Calculated properties

According to SCAN, trigonal Si₃C (P3m1, no. 156) (under 20 GPa pressure) has a calculated band gap of 0.0 eV.

According to r²SCAN+rVV10, Cu2InGaSe2Te2 (C2) has a volume of 26 Å³ per atom.

According to PBEsol, cubic HfO2 (Fm-3m) has a volume of 11 Å³ per atom. Experiment gives it a volume of 11.15 Å³/atom (diffraction).

According to r2SCAN, cubic zinc lanthanum oxide ZnLa₃O (Pm3̄m, no. 221) (constrained to the MgLa₃O lattice) (remark: without LO-TO splitting) has a highest zone-center phonon frequency of 319 cm⁻¹.

At the AM05 level, monoclinic Ag₄Cd₂Si₂Se₇S (Pm, no. 6) (remark: doubtful: it includes the strain energy of another functional's geometry) shows an energy of mixing from Ag2CdSiS4 and Ag2CdSiSe4 in the Pmn21 structure of -0.522 meV/atom.

According to r²SCAN+D3(BJ)-ATM, cubic potassium lutetium ruthenium hydride KLuRuH₆ (F4̄3m, no. 216) (remark: doubtful) has a hole mass (harmonic mean over directions) of 7.955 m_e.

At the rev-vdW-DF2 level, tetragonal ZrAgGa₂ intermetallic (P4/mmm, no. 123) (under 6 GPa pressure) shows a volume of 17 Å³ per atom.

According to HSE06, trigonal Cd₃Zn₃S₅Se (P3m1, no. 156) has a calculated band gap of 2.3 eV.

At the PET-OMAD-S (machine-learned potential) level, half-Heusler ScAuSn (F-43m) (at 1.5 GPa) shows a mean lattice thermal conductivity at 300 K of 10.22 W/(m K) and a mean lattice thermal conductivity at 300 K with a single isotope of each element of 10.30 W/(m K). When ScAuSn (F-43m) at ambient pressure is measured, the thermal conductivity is 11 W/(m K) (polycrystal, 295 K, less the electrons' part, flash diffusivity with Dulong-Petit heat capacity).

At the RPA@r²SCAN level, rhombohedral NaGeP (R3m, no. 160) shows a formation energy of -0.4 eV per atom.

At the MACE-MPA-0 (machine-learned potential) level, rhombohedral GaAl₃P₂Bi₂ (R3m, no. 160) (ε_biax = -0.75% in the (0001) plane) shows an energy relative to the unstrained cell of 0.842 meV/atom and a mean in-plane stress, positive in tension of -0.682 GPa.

At the r2SCAN level, WPd4 (I4/m) shows a volume of 15 Å³ per atom.

According to r2SCAN, trigonal potassium lithium palladium chloride KLiPdCl₆ (P312, no. 149) (ε_biax = -2.4% in the (112̄0) plane) has a lattice constant a of 6.250 Å, a lattice constant c of 6.777 Å, a density of 2.586 g/cm³, a mean distance to the nearest neighbour of 2.431 Å, a shortest distance from Cl to its first shell of neighbours of 2.328 Å and a longest distance from Cl to its first shell of neighbours of 2.559 Å.

At the PET-MAD-S 1.6 (machine-learned potential) level, tetragonal platinum sulfide PtS (P4₂/m, no. 84) ([110] axis strained uniaxially by -3%) shows a lowest optical phonon at the zone centre (negative if imaginary) of 84.69 cm⁻¹.

At the r2SCAN level, tetragonal zirconium molybdenum silicide ZrMoSi₆ (P4/mmm, no. 123) shows a calculated band gap of 0.0 eV.

At the r2SCAN level, tetragonal TiRhAg₂ intermetallic (I4/mmm, no. 139) (under 3 GPa pressure) (remark: without LO-TO splitting) shows a highest zone-center phonon frequency of 235 cm⁻¹.

According to HSE06, orthorhombic Cd₂Be₂S₃Se (Amm2, no. 38) (under 10 GPa pressure) has a calculated band gap of 2.8 eV.

At the PET-OMat-S+D3(BJ) (machine-learned potential) level, K3RbAg2Bi2 (Pm) shows a bulk modulus of 17 GPa.

At the HSE06 level, orthorhombic TiRuPdPt intermetallic (Pmmm, no. 47) shows a calculated band gap of 0.0 eV.

At the PBEsol level, tetragonal La₄SiGeS₂ (I4̄m2, no. 119) shows an elastic constant C44 of 24.20 GPa, a Poisson's ratio (Hill average) of 0.267, a longitudinal speed of sound in a polycrystal of 4.680 km/s, a transverse speed of sound in a polycrystal of 2.639 km/s and an elastic Debye temperature of 291.8 K.

According to DD-r²SCANH, cubic CaSiF₆ (Fm3̄m, no. 225) has a calculated band gap of 14.3 eV.

According to Tersoff (force field), orthorhombic Si₅C (Imm2, no. 44) (remark: doubtful: it relaxed to a cell whose proportions differ from the given one's by over 8%) has a volume of 16 Å³ per atom.

At the PBEsol level, LiYTe2 (R-3m) shows a volume of 27 Å³ per atom.

At the PBEsol level, tetragonal cesium potassium silver oxide CsK₂AgO₂ (I4/mmm, no. 139) (remark: without LO-TO splitting) shows a highest zone-center phonon frequency of 514 cm⁻¹.